DFT results

Crystal	Space group	Case	Functional	Remark	Result	experiment
ordered Cd0.75Zn0.25Se	Cm	-	DFT (LDA)	-	frequency of the lowest Γ-point optical mode (negative values denote imaginary frequencies) 33.46 cm⁻¹	-
Rb4ZnHgCl8	Pm	constrained to the Cs4ZnHgCl8 lattice	vdW-DF-cx	doubtful	m_h* (harmonic average over directions) 1.258 m₀	-
Al3AsSb2	P3m1	-	DFT (LDA)	-	calculated energy gap 0.55 eV	-
MoS2 (molybdenum disulfide)	-	free-standing 2D crystal, strained +1% along both in-plane axes	REBO (force field)	-	frequency of the lowest Γ-point optical mode (negative values denote imaginary frequencies) 281.9 cm⁻¹	-
β-Si3N4	P63/m	+2% uniaxial strain along [1-100]	DFT (PBE)	-	volume per atom 10.7 Å3/atom	unstrained Si3N4 (P63/m): volume = 10.40 Å³/atom (295 K, diffraction)
InGaPSb	P3m1	+2.4% isotropic strain within the (0001) plane	MACE-MPA-0+D3(BJ) (machine-learned potential)	-	volume per atom 28.2 Å3/atom	-
L12 Ni3Pt	Pm-3m	-	MACE-MPA-0 (machine-learned potential)	-	VRH shear modulus G 92.86 GPa; Hill Young's modulus E_H 243.2 GPa; elastic modulus C11 292.3 GPa; elastic modulus C12 172.9 GPa; elastic modulus C44 124.9 GPa	-
PbGeC2	P-4m2	-2% uniaxial strain along [110]	PBE+D3	-	frequency of the lowest Γ-point optical mode (negative values denote imaginary frequencies) 139.4 cm⁻¹	-
ordered Sc0.5In0.5N	P3m1	-	DFT (PBEsol)	-	bulk modulus B 139 GPa	-
ordered Sn0.5Ge0.25Si0.25	P3m1	+0.75% isotropic strain within the (0001) plane	DFT (PBEsol)	-	volume per atom 28.0 Å3/atom	-
Pb3GeSe4	-	free-standing 2D crystal	DFT (PBEsol)	doubtful	ionization potential 3.89 eV	-
PtPdF8	C2	uniaxial strain ε = -1% along [100]	DFT (PBE)	doubtful	m_h* (harmonic average over directions) 3.447 m₀	-
YBa2Cu3O7	Pmmm	+2% uniaxial strain along [100]	DFT (PBEsol)	-	strain-induced change in total energy 1.976 meV atom⁻¹; longitudinal stress in uniaxial tension (+) or compression (−) 2.783 GPa	-
antifluorite rubidium selenide	Fm-3m	P = 1 GPa	DFT (r2SCAN)	-	volume per atom 41.1 Å3/atom	Rb2Se (Fm-3m) at ambient pressure: volume = 42.97 Å³/atom (diffraction)
Be12Mn	I4/mmm	on the lattice of Be12Ti	DFT (PBEsol)	-	net magnetization 0.12 μB per atom	-
ZnCuO2	P4/mmm	-	DFT (PBEsol)	-	volume per atom 9.4 Å3/atom	-
Ag3Cl2F	I4/mmm	-	DFT (PBEsol)	-	lattice constant a 3.789 Å; lattice parameter c 15.35 Å; ρ_calc 6.232 g/cm^3; mean nearest-neighbour (NN) spacing 2.425 Å	-
ordered CdS0.5Se0.5	P3m1	+1% isotropic strain within the (0001) plane	DFT (PBEsol)	-	lattice constant a 4.257 Å; lattice parameter c 20.48 Å; ρ_calc 5.207 g/cm^3; mean nearest-neighbour (NN) spacing 2.574 Å; minimum first-shell distance around Cd 2.530 Å; maximum first-shell bond length around cadmium 2.644 Å	-
SnBi2S2Te2	I-4m2	-	DFT (PBE)	-	lattice constant a 6.122 Å; lattice parameter c 11.35 Å; ρ_calc 6.683 g/cm^3; mean nearest-neighbour (NN) spacing 2.936 Å	-
FeSb2 (iron diantimonide)	I4/mcm	uniaxial strain ε = -1% along [001]	DFT (PBEsol)	-	lattice constant a 6.299 Å; lattice parameter c 5.609 Å; ρ_calc 8.936 g/cm^3; mean nearest-neighbour (NN) spacing 2.738 Å; minimum first-shell distance around Sb 2.738 Å; maximum first-shell bond length around antimony 3.491 Å	unstrained FeSb2 (seinajokite, marcasite type, Pnnm): density = 8.27 g/cm³
2H-WSSe	-	-	DFT (LDA)	-	volume per atom 18.3 Å3/atom	-
GeSi2O6	C2	-	DFT (PBEsol)	doubtful: it includes the strain energy of another functional's geometry	formation energy -2.48 eV per atom	-
InSe (indium monoselenide)	-	free-standing 2D crystal	hybrid DFT (HSE06)	-	calculated min. direct gap 2.285 eV	-
Ag2VNbO6	R3	-	PBE0	-	calculated energy gap 3.63 eV	-
WCrSi4	Cmmm	+1.6% (001) biaxial strain, out-of-plane dimension fixed	PET-OMAD-S (machine-learned potential)	-	strain-induced change in total energy 10.75 meV atom⁻¹; average in-plane stress (σ_xx + σ_yy)/2 (tensile > 0) 8.149 GPa	-
FeAsS (iron arsenic sulfide)	P21/c	-0.75% isotropic strain within the (001) plane	hybrid DFT (HSE06)	-	calculated min. direct gap 1.746 eV	unstrained FeAsS (P21/c): band gap = 0.78 eV
fct iron platinum	-	+1.5% isotropic strain within the (001) plane	PET-OMat-S (machine-learned potential)	-	volume per atom 13.1 Å3/atom	unstrained FePt (P4/mmm): volume = 13.70 Å³/atom (diffraction)
Li2VNbO6	R3	on the lattice of Li2TaNbO6	revTPSS	-	calculated energy gap 2.63 eV	-
LaLuAl2O6	P4/mmm	P = 4.5 GPa	rSCAN	-	calculated min. direct gap 4.210 eV	-
NbWSi2	Pmmm	P = 3 GPa	DFT (PBE)	-	calculated energy gap 0.00 eV	-
rock-salt lead selenide	-	P = 2 GPa	r²SCAN+rVV10	-	calculated min. direct gap 0.460 eV	PbSe (rocksalt, Fm-3m) at ambient pressure: smallest direct gap = 0.29 eV (300 K)
hcp tungsten	-	-	DFT (PBE)	-	ρ_calc 18.44 g/cm^3; mean nearest-neighbour (NN) spacing 2.778 Å; lattice constant a 2.778 Å; lattice parameter c 4.954 Å; average nearest-neighbor distance at the 12-coordinate W site 2.865 Å	W (Im-3m): density = 19.25 g/cm³ (near STP)